Simulation summary

* Ag₃IrY₄(110) surface (P4/mmm, #123), 9.9 Å thick film: r2SCAN+rVV10 calculated band gap 0.00 eV
* Ba₂Se₃(001) surface (P1̄, #2), 19.5 Å thick film: HSE calculated band gap 2.47 eV
* Ga₂Pd₆Sc(100) surface (C2/m, #12), 7.6 Å thick film: r²SCAN calculated band gap 0.00 eV
* CaIn2Ir4Sn4, (001) film, about 14 Å thick (on the ordered crystal's own axes): HSE calculated band gap 0.00 eV
* PtPd8Sn2 (Immm): HISS calculated band gap 0.00 eV
* C₂TaW, (112̄0)-oriented film, roughly 7 angstroms thick: GGA-PBEsol calculated band gap 0.00 eV
* LaTa2Ru3 (P4/mmm), (110) surface, 8.9 Å film: HSEsol+SOC calculated band gap 0.00 eV
* Au₂MgSc₂(100) surface (P4/mbm, #127), 11.5 Å thick film: HSE calculated band gap 0.00 eV
* SrInSnH (P3m1): HSE calculated band gap 0.79 eV
* In2Ga2BAs5 (I-4m2): GGA-PBEsol calculated band gap 0.00 eV
* Ga3Al2P5 (C2), (100) surface, 12.9 Å film: HSE calculated band gap 1.90 eV
* InNb₄Se₄Te₄(001) surface (F4̄3m, #216), 16.5 Å thick film: r2SCAN+D3(BJ)-ATM calculated band gap 0.00 eV
* Sc3CuO (Cmcm): HSE calculated band gap 0.00 eV
* Ga₂MgTe₄ (I4̄2m, #121): GGA-PBEsol calculated band gap 0.52 eV
* Ti5S4 (I4/m), (110) surface, 19.7 Å film: HSE calculated band gap 0.00 eV
* NbVMo3 (Cmcm), (010) surface, 15.6 Å film: GGA-PBEsol calculated band gap 0.00 eV
* Ga₂Se₄Te (C2/m, #12): HSE06+D3(BJ) calculated band gap 1.67 eV
* Al₂BaTe₄ (P4/nbm, #125): HSE calculated band gap 2.33 eV
* CoFe₃Ni₆ (P2₁/m, #11): HSE calculated band gap 0.00 eV
* Pt7Ag5 (C2/m), (001) surface, 20.6 Å film: HSE calculated band gap 0.00 eV
* 1T-NbS₂: HLE17 calculated band gap 0.00 eV; vs experimental value: NbS2 (P63/mmc): band gap 0 eV (a metal, no gap)
* RuZnO4 (P2/c), (001) surface, 7.5 Å film: PBEsol+DMFT calculated band gap 0.00 eV
* O₃SrTc(110) surface (C2/m, #12), 10.4 Å thick film: HSE calculated band gap 1.67 eV
* BaSbAs (P3m1), (11-20) surface, 14.4 Å film: GGA-PBEsol calculated band gap 0.00 eV